Computed values

Formula, Symmetry, System, experiment, Theory, Remark, Result
SrZnCu2As2, "P-3m1, #164", -, -, PET-OMat-S (machine-learned potential), -, lowest zone-centre optic mode frequency (negative when imaginary) 37.72 cm^-1
BeO, Pm-3n, at 10 GPa, BeO (P63mc) at ambient pressure: volume = 6.90 Å³/atom (diffraction), PBEsol, -, volume 8.0 Å³ per atom
YScO4, Cm, -, -, vdW-DF-C09, -, volume 11.6 Å³ per atom
VNi2, "Cmcm, #63", -, -, r2SCAN+rVV10, -, "near-Fermi-level density of states (DOS, window half-width ≈ 0.2 eV) 0.678 states/eV per atom; near-EF spin polarization 0.26 %; largest local spin magnetic moment μ_spin 0.501 Bohr magnetons"
Ru2Si, "P-62m, #189", -, Ru2Si (Pnma): density = 9.749 g/cm³ (X-ray), r2SCAN, -, volumetric mass density 9.526 g/cm3; mean NN distance 2.359 Å; a 6.047 Å; c-axis lattice parameter 3.802 Å; average first-shell bond length around the Ru site 2.695 Å
W3MoRu2, Cmmm, -, -, MS0, -, "near-Fermi-level density of states (DOS, window half-width ≈ 0.2 eV) 0.772 states/eV per atom"
LaCu, "R-3m, #166", -, -, rev-vdW-DF2, doubtful, average Fermi velocity 2.917 10⁵ m/s
Al6P2AsSb3, "P3m1, #156", -, -, r2SCAN, -, lowest zone-centre optic mode frequency (negative when imaginary) 38.15 cm^-1
skippenite (Bi2Se2Te), "R-3m, #166", at 6 GPa, Bi2Se2Te (R-3m) at ambient pressure: volume = 29.43 Å³/atom (diffraction), HSE06+D3(BJ), -, volume 26.2 Å³ per atom
Al5N2As3, "R3m, #160", -, -, PBEsol, -, lowest zone-centre optic mode frequency (negative when imaginary) 49.10 cm^-1
Li2MgCdSb2, "P-4m2, #115", -, -, MACE-MPA-0 (machine-learned potential), -, E_f -0.45 eV atom⁻¹
Zn2HgSe2Te, "Cm, #8", -, -, Stillinger-Weber (force field), -, highest Gamma-point phonon wavenumber of the calculated cell 320.2 cm^-1
WTeCl4, "P-1, #2", -, -, rVV10, doubtful, CBM effective mass 2.18 mₑ
MgLaCu2Zn2, "P-3m1, #164", -, -, rev-vdW-DF2, -, E_f -0.24 eV atom⁻¹
Ga2CO, P-4m2, -, -, TASK, -, direction-averaged hole mass mh (harmonic mean) 0.506 mₑ
In2Ga3AlN6, "P3m1, #156", -, -, r2SCAN, doubtful, lattice thermal conductivity parallel to c (300 K) 42.79 W/(m K)